Calculations on RuNiAl$_2$ (P4/mmm) (+2% equibiaxial strain in (100)) with DFT-r2SCAN yield an electronic DOS in a window of about ±0.2 eV centered on the Fermi energy of 0.217 states/eV per atom, a mean carrier speed at the Fermi energy of 6.528 10⁵ m/s, a total energy per atom referenced to zero strain of 12.02 meV/atom and a mean in-plane normal stress in the tension-positive convention of 7.524 GPa. Calculations on In2GaBNP3 (P1) (-1% biaxial strain in the (010) plane) with DFT-HSE06 yield a calculated minimum direct energy gap of 0.761 eV, a total energy per atom referenced to zero strain of 2.429 meV/atom and a mean in-plane normal stress in the tension-positive convention of -2.134 GPa. With DFT-PBEsol, we obtain for FeCo$_2$Ga (P4/mmm) a V/N of 11 Å³ per atom. In the lab, FeCo2Ga (Fm-3m) shows a volume of 11.80 Å³/atom (diffraction). Calculations on Pb$_3$SnS$_4$ (Pmm2) (+2.4% uniaxial deformation along [010], cell otherwise fixed) with r²SCAN+rVV10 yield a calculated E$_g$ of 0.2 eV. With SevenNet-l3i5 (machine-learned potential), we obtain for VCr$_7$ (I4/mmm) (remark: without LO-TO splitting) a highest optical phonon frequency at Γ of 338 1/cm. With DFT-PBEsol, we obtain for SrTiSb2O8 (C2/c) a calculated E$_g$ of 2.2 eV. With DFT-PBEsol, we obtain for LaGaN$_2$ (P3$_1$21) (-3.6% uniaxial deformation along [0001], cell otherwise fixed) (remark: doubtful) a directionally averaged hole effective mass (harmonic mean) of 1.443 m₀. With DFT (LDA), we obtain for Zr$_2$FeSi$_3$ (P6$_3$/mmc) (remark: doubtful: it includes the strain energy of another functional's geometry) a ΔE$_f$ of -0.8 eV/atom. With DFT-r2SCAN, we obtain for Rh$_7$Al (Fm$\bar{3}$m) (ε$_{biax}$ = -2.25% in the (001) plane, all other strains zero) an electronic DOS in a window of about ±0.2 eV centered on the Fermi energy of 0.881 states/eV per atom, a total energy per atom referenced to zero strain of 28.53 meV/atom and a mean in-plane normal stress in the tension-positive convention of -15.36 GPa. With DFT-HSE06, we obtain for ZrGeO4 (P4/nbm) (-1% biaxial strain in the (001) plane) a unit cell dimension a of 5.067 Å, a c of 4.719 Å, a ρ of 6.244 g/cm3, a mean nearest-neighbour distance of 1.846 Å, a smallest first-neighbour distance of zirconium of 2.192 Å and a largest Zr–ligand distance in the first coordination shell of 2.192 Å. With DFT-r2SCAN, we obtain for PbVO$_3$ (P4/mmm) a bulk modulus of 206 GPa. With DFT-HSE06, we obtain for HfPt$_2$Se$_5$Te (Cm) a calculated minimum direct energy gap of 1.091 eV.